Q: What does PET-OMAD-S (machine-learned potential) give for RhAl intermetallic (P4/mmm)?
A: The atomic volume is 13 A^3/atom.

Task: estimate the PET-OMat-S (machine-learned potential) result for zinc-blende GaN (F-43m) (+1.5% uniaxial strain along [111]).
Answer: atomic volume 12 A^3/atom
Experiment gives unstrained GaN (P63mc) a volume of 11.52 Å³/atom (diffraction).

Q: What does PBEsol give for lead titanium oxide (Pb$_{2}$Ti$_{3}$O$_{8}$) (C2/m) (+0.5% biaxial strain in the (010) plane)?
A: The ε$_{s}$ is 66.

Task: estimate the BLYP+U result for gold cobalt sulfide (AuCoS$_{2}$) (P6$_{3}$/mmc).
Answer: atomic volume 19 A^3/atom

Task: estimate the GAM result for sodium iridium selenide (NaIrSe$_{2}$) (P-3m1).
Answer: formation energy from the elements -0.4 eV/atom

Q: What does HSEsol+SOC give for calcium tungsten oxide (Ca$_{3}$WO$_{6}$) (P2$_{1}$/c) (+2.4% biaxial strain in the (100) plane)?
A: The theoretical E$_{g}$ (direct) is 4.843 eV, the E$_{strain}$ is 11.21 meV/atom and the mean in-plane stress σ$_{∥}$ (positive = tensile) is 5.823 GPa.

Q: What does PBEsol+D3(BJ) give for monoclinic HgBeZn2S2Se2 (P2)?
A: The theoretical bandgap energy is 1.0 eV.

Task: estimate the r²SCAN result for ScMo$_{5}$ intermetallic (C2/m) (+1.5% biaxial strain in the (001) plane, other dimensions held).
Answer: mean nearest-neighbour (NN) spacing 2.728 Å, shortest bond length from Mo to its first coordination sphere 2.638 Å and longest Mo–neighbour distance in the first coordination sphere 3.399 Å

Q: What does r²SCAN give for iron zinc telluride (FeZn$_{3}$Te$_{4}$) (P-42m)?
A: The formation energy from the elements is -0.4 eV/atom.

Q: What does OFR2 give for RuMoSi4C6 (P3m1)?
A: The theoretical bandgap energy is 0.0 eV.

Task: estimate the WC result for AgSO$_{4}$ (P-1) (+3% biaxial strain in the (010) plane).
Answer: mean density of states in a window of roughly ±0.4 eV centred on E$_{F}$ 0.325 states/eV per atom, E$_{strain}$ 2.753 meV/atom and mean in-plane stress σ$_{∥}$ (positive = tensile) 1.104 GPa

Task: estimate the HSE06 result for Mo3Au2 (I4/mmm).
Answer: atomic volume 16 A^3/atom

Task: estimate the rVV10 result for WVMo2S8 (P-6m2) (on the lattice of WHfMo2S8) (remark: without LO-TO splitting).
Answer: highest optical phonon frequency at Γ 424 1/cm

Q: What does revTPSS give for Sc3AsS2 (Immm) (remark: doubtful: it includes the strain energy of another functional's geometry)?
A: The formation energy from the elements is -1.8 eV/atom.

Task: estimate the PBEsol result for Ti$_{3}$W$_{3}$Ge$_{2}$Si (P-62m).
Answer: mean density of states in a window of roughly ±0.2 eV centred on E$_{F}$ 0.819 states/eV per atom

Q: What does MACE-MPA-0 (machine-learned potential) give for Na$_{2}$CdZn$_{3}$AlGaS$_{8}$ (P1)?
A: The formation energy from the elements is -0.9 eV/atom.

Q: What does SCAN give for scandium tantalum oxide (ScTaO$_{4}$) (I-4m2)?
A: The directional harmonic mean hole mass ⟨1/m$_{h}$*⟩⁻¹ is 1.859 mₑ.

Task: estimate the r2SCAN+rVV10 result for Sn$_{2}$SSe$_{2}$Te (P3m1).
Answer: lowest zone-center optical phonon frequency (negative if imaginary) 22.16 1/cm

Q: What does HSEsol give for rhombohedral Sb2Te3 (R-3m)?
A: The theoretical E$_{g}$ (direct) is 0.381 eV.

Task: estimate the HSE06 result for ScRhPtAu (Pmmm).
Answer: mean density of states in a window of roughly ±0.2 eV centred on E$_{F}$ 0.530 states/eV per atom and avg. Fermi velocity v$_{F}$ 4.662 10⁵ m/s

Task: estimate the PBEsol result for yttrium carbide (YC) (R-3m).
Answer: resistivity–mean free path product in the basal plane 8.771 10⁻¹⁶ Ω m² and c-axis resistivity–mean free path product 74.35 10⁻¹⁶ Ω m²

Task: estimate the PBEsol result for Co$_{5}$AlIn$_{2}$ intermetallic (I4/mmm).
Answer: net magnetization 0.6 μB per atom

Q: What does PET-OMat-S (machine-learned potential) give for InAl3P2Sb2 (R3m) (+1% biaxial strain in the (0001) plane)?
A: The atomic volume is 27 A^3/atom.

Task: estimate the HSE06 result for AlCd (P-3m1) (4 + 4 superlattice).
Answer: theoretical bandgap energy 0.0 eV